DFT results

cubic Ba<sub>2</sub>GdBiO<sub>6</sub> [Fm-3m] by PBE+U -> net magnetic moment μ 0.70 μB/atom
wurtzite AlN [P63mc], +1.6% biaxial strain in the (11-20) plane by DFT (PBEsol) -> perpendicular strain ε<sub>⊥</sub> along the (11-20) normal -0.930 %
orthorhombic WTaNbMo<sub>3</sub> [Cmm2] by r2SCAN meta-GGA -> average DOS within approximately ±0.2 eV of the Fermi level 0.488 states/eV per atom
monoclinic Cu<sub>3</sub>PS<sub>4</sub> [Pm], -1.6% biaxial strain in the (001) plane by DFT (PBEsol) -> mean atomic volume 16.7 Å3/atom; vs measured: unstrained Cu3PS4 (Pmn21): volume 17.52 Å³/atom (diffraction)
AgCuHg [Imma] by DFT (PBEsol) -> average DOS within approximately ±0.2 eV of the Fermi level 0.310 states/eV per atom
trigonal MgGeN<sub>2</sub> [P3m1], -1% biaxial strain in the (0001) plane by DFT-LDA -> energy difference ΔE with respect to the unstrained lattice 2.418 meV atom⁻¹, mean in-plane stress σ<sub>∥</sub> (positive = tensile) -3.445 GPa
1T-PtSe<sub>2</sub> [P-3m1], -3% biaxial strain in the (0001) plane, other dimensions held by PBE+D3(BJ) -> average DOS within approximately ±0.2 eV of the Fermi level 0.252 states/eV per atom, ⟨v<sub>F</sub>⟩ 4.954 10⁵ m/s, energy difference ΔE with respect to the unstrained lattice 30.24 meV atom⁻¹, mean in-plane stress σ<sub>∥</sub> (positive = tensile) -8.575 GPa
4H-SiC, +0.75% biaxial strain in the (0001) plane by DFT (PBE) -> static dielectric constant 10.6; vs measured: unstrained SiC (4H, P63mc): static permittivity 10